Crystal & Space group & Case & Functional & Remark & Result & measured \\
\hline
Sc3CuPt & P2/m & - & vdW-DF3-opt2 & - & formation enthalpy -0.59 eV per atom & - \\
K₂AlH₅ & P4/mmm & - & DSH & - & calculated energy gap 4.85 eV & - \\
PtSn4 & Ccce & +1% uniaxial strain along [100] & MS-PBEl & - & electronic density of states near the Fermi level (within about 0.2 eV) 0.307 states/eV per atom & - \\
FeCo & R3̄m & on the lattice of FePt & rMS-RPBEl & - & electronic density of states near the Fermi level (within about 0.2 eV) 0.949 states/eV per atom; average v_F 3.079 10⁵ m/s; spin polarisation in the vicinity of the Fermi level -67.86 %; largest single-site spin moment (m_max) 3.013 μ_B & unstrained FeCo (CuZn type, Pm-3m): ordered moment 3 μB (for Fe, ordered state) \\
HfGeO4 & C2/m & - & WC & - & calculated E_g^dir 3.719 eV & - \\
RbKSrCr₂O₈ & R3m & - & GGA-PBEsol & doubtful & hole effective mass m_h* harmonically averaged over directions 2.651 m0 & - \\
Sb₃Se₄ & R3̄m & - & r²SCAN+D3(BJ) & - & cell volume per atom 27.0 Å3/atom & - \\
C₁₈H₁₀Br₂N₂O₄ & P2₁/c & at 2 GPa & rVV10 & - & cell volume per atom 10.0 Å3/atom & C18H10Br2N2O4 (P21/c) at ambient pressure: volume 11.16 Å³/atom (300 K, diffraction) \\